Compound; Space group; Case; Method; Theoretical electronic band gap [eV]; measured
Sr2RuNbO6; I4/m, No. 87; -4.5% isotropic strain within the (001) plane; optB88-vdW; 0.00; -
InAlPAs; R3m; -; GLLB-SC; 1.73; -
rock-salt GaN; -; -0.8% axial strain in the [111] direction; PW91; 0.38; unstrained GaN (wurtzite, P63mc): band gap 3.4 eV (at Γ)
Ba2FeMoO6; P4/mmm, No. 123; ordering with P4/mmm symmetry, 33% of pairs unlike; PBE+U; 0.00; -
InGaP2; Cm; -; GW (G₀W₀@PBEsol); 1.72; InGaP2 (alloy, F-43m): band gap 1.9 eV (295 K)
KCo2SbAs; I4mm; -2.25% uniaxial strain along [001], other dimensions held; PBE+rVV10L; 0.00; -
ordered ZnSe0.5Te0.5; R3m, No. 160; +1.5% biaxial strain in (0001), no Poisson relaxation; HSE06@PBE; 1.36; unstrained ZnSe0.5Te0.5 (alloy, F-43m): band gap 2.12 eV
ordered In0.5Ga0.25Al0.25N; P21, No. 4; -; HSE; 1.91; -